DFT results

MACE-MPA-0 (machine-learned potential) run on NbWTe4 (P-6m2) (remark: doubtful: it includes the strain energy of another functional's geometry) finished: E_form = -0.28 eV/atom
DFT (PBEsol) run on ordered CdS₀.₄Se₀.₂Te₀.₄ (No. 160), +2% biaxial strain in the (0001) plane finished: unit-cell parameter a = 4.430 angstrom, c-axis length = 52.44 angstrom, mass per unit volume = 5.367 g cm⁻³, average nearest-neighbor distance = 2.634 angstrom, shortest Cd–X distance (X in the first shell) = 2.534 angstrom, longest center-to-vertex distance in the Cd coordination polyhedron = 2.815 angstrom
DFT (PBE) run on tausonite (SrTiO₃), at 12 GPa finished: cell volume per atom = 11.5 Å^3/atom; vs observed: SrTiO3 (Pm-3m) at ambient pressure: volume = 11.91 Å³/atom (diffraction)
RPBE run on ordered Si₀.₅Ge₀.₅ (No. 156) finished: E_form = 0.05 eV/atom
SCAN run on La₃AlO₆ (lanthanum aluminum oxide) (No. 148) (remark: doubtful) finished: harmonic mean of the directional hole effective masses = 2.422 m_0
DFT-LDA run on Sr2Mn2O5 (P4/mmm), spins ferromagnetic finished: electronic density of states near the Fermi level (within about 0.2 eV) = 0.214 states/eV per atom, spin polarization P close to the Fermi level = -5.41 %, highest spin magnetic moment among all atomic sites = 3.080 μ_B; vs observed: Sr2Mn2O5 (Pbam): ordered moment = 3.44 μB (for Mn, at 20 K, by neutron diffraction, on a powder)
DFT (PBEsol) run on wurtzite GaSb finished: cell volume per atom = 28.5 Å^3/atom
DFT (PBE) run on MgSnAs₂ (magnesium tin arsenide) (No. 156) (remark: doubtful) finished: C44 = 13.37 GPa, Poisson's ratio ν_H in the Hill approximation = 0.331, v_L (polycrystal) = 3.918 km/s, polycrystalline transverse sound velocity = 1.969 km/s, Debye temperature Θ_D from the average sound velocity = 214.8 K
rVV10 run on ordered Sn₀.₅Ge₀.₅Te (No. 6) finished: E_form = -0.18 eV/atom
PBE0@PBE run on GeBi₂Sb₂Se₇ (No. 156) (remark: doubtful: the step to a band edge, which was taken from another method's bands, may not hold here) finished: theoretical lowest direct band-gap energy E_dir = 0.720 eV
SCAN run on ordered Ba₀.₅Ca₀.₅ZrO₃ (No. 123) (remark: doubtful: it includes the strain energy of another functional's geometry) finished: E_form = -3.57 eV/atom
EAM (force field) run on intermetallic TiMoCu₂ (No. 99) (remark: doubtful: it relaxed to a cell whose proportions differ from the given one's by over 8%) finished: G_VRH = 57.21 GPa, E_VRH = 149.2 GPa, C11 = 185.7 GPa, C12 = 110.7 GPa, C13 = 103.3 GPa, C33 = 147.2 GPa
revPBE run on LaPd₂Ge₂ (lanthanum palladium germanide) (No. 139) finished: electronic density of states near the Fermi level (within about 0.2 eV) = 0.551 states/eV per atom
PET-OMAD-S (machine-learned potential) run on Hf3TaTi2N6 (C2/m), -3% biaxial strain in the (001) plane finished: cell volume per atom = 10.2 Å^3/atom
GFN1-xTB (tight binding) run on ordered Ge₀.₆₂₅Si₀.₃₇₅ (No. 156), at 0.5 GPa finished: cell volume per atom = 23.3 Å^3/atom
SevenNet-0 (machine-learned potential) run on Ga₅Al₂PAs₆ (No. 160) finished: E_form = -0.41 eV/atom
DFT (PBE) run on Hf₃Ni₄Ge₄ (hafnium nickel germanide) (No. 71) finished: magnetic moment per atom = 0.00 μB/atom
MACE-MPA-0+D3(BJ) (machine-learned potential) run on Zn₅C₂Te (No. 189), -2% biaxial strain in the (0001) plane finished: lowest ω_opt(Γ) (< 0 if imaginary) = 30.73 cm^-1
PBE+D3(BJ) run on HfMo₂ReS₈ (hafnium molybdenum rhenium sulfide) (No. 156) finished: magnetic moment per atom = 0.04 μB/atom
HSE06@PBE run on CaNbAsO₆ (No. 149), on the lattice of PbNbAsO6 finished: theoretical band gap = 3.95 eV
PET-OMAD-S (machine-learned potential) run on ordered W₀.₅Mo₀.₅Se₃ (No. 99) (remark: without LO-TO splitting) finished: top zone-centre optical mode = 359 cm^-1
DFT-LDA run on intermetallic IrCu₂Al₆ (No. 139), at 3 GPa finished: cell volume per atom = 15.4 Å^3/atom
LAK run on intermetallic NbRu (No. 166) finished: electronic density of states near the Fermi level (within about 0.2 eV) = 1.147 states/eV per atom, average band velocity magnitude at E_F = 4.450 10⁵ m/s
DFT-LDA run on RbAlO2 (Fd-3m), +1.5% biaxial strain in the (110) plane finished: electron effective mass = 0.38 m_0
PBE+U run on ZrSi₃O₈ (No. 65) finished: theoretical band gap = 2.97 eV
PBE+D3 run on ordered Ga₀.₂₅Al₀.₇₅As (No. 10) finished: theoretical band gap = 0.00 eV; vs observed: Ga0.25Al0.75As (alloy, F-43m): band gap = 2.0 eV (300 K, indirect, Schottky barrier photoresponse)
DFT (PBEsol) run on ordered AlP₀.₅Sb₀.₅ (No. 46) finished: mass per unit volume = 3.489 g cm⁻³, average nearest-neighbor distance = 2.455 angstrom, unit-cell parameter a = 8.218 angstrom, unit-cell parameter b = 8.238 angstrom, c-axis length = 11.63 angstrom
MACE-MPA-0 (machine-learned potential) run on intermetallic MoMg (No. 221) (remark: doubtful: the cell is unstable against strain in DFT) finished: C11 = 26.34 GPa, C12 = 117.0 GPa, C44 = 90.59 GPa
DFT (PBEsol) run on CaCl2-type CaBr₂, -0.5% uniaxial strain along [010] finished: longest center-to-vertex distance in the Ca coordination polyhedron = 2.888 angstrom, mean strain normal to the load axis = 0.211 %
PET-OMat-S+D3(BJ) (machine-learned potential) run on 3C-SiC (F-43m), +1.2% shear strain between [001] and [110] finished: total energy per atom referenced to zero strain = 1.033 meV per atom, shear stress component = 2.810 GPa
DFT (PBEsol) run on BaFe2P2 (I4/mmm), -1% biaxial strain in the (100) plane finished: c-axis length = 12.01 angstrom, mass per unit volume = 6.012 g cm⁻³, average nearest-neighbor distance = 2.400 angstrom, shortest Fe–X distance (X in the first shell) = 2.178 angstrom, longest center-to-vertex distance in the Fe coordination polyhedron = 2.193 angstrom, strain perpendicular to the (100) plane = 0.660 %; vs observed: unstrained BaFe2P2 (I4/mmm): a = 3.84, c = 12.442 Å (diffraction)
hybrid DFT (HSE06) run on TiSi₂O₆ (No. 21) finished: theoretical band gap = 5.80 eV